Computed values

revPBE gives Ba2TiSnO6 (Pmm2) (at 6 GPa) a calculated VBM–CBM gap of 1.96 eV.
revTPSS gives SbI3 (P63) a calculated VBM–CBM gap of 2.00 eV. Experimentally, SbI3 (R-3) has a band gap of 2.3 eV.
PBE+D3(BJ) gives Mo2Se3Te (P3m1) (-2.4% uniaxial strain along [11-20]) a calculated VBM–CBM gap of 0.58 eV. Experimentally, Mo2Se3Te (alloy, P63/mmc) has an optical gap of 1.42 eV (1 layer, photoluminescence peak).
BLYP gives InAlN2 (Pmc21) (+0.8% biaxial strain in the (001) plane) a calculated VBM–CBM gap of 1.39 eV. When Al0.5In0.5N (alloy, wurtzite, P63mc) is measured, the optical gap is 2.56 eV (film, sputtered on sapphire, degenerate n-type 10^20-10^21 cm-3, Burstein-Moss shifted).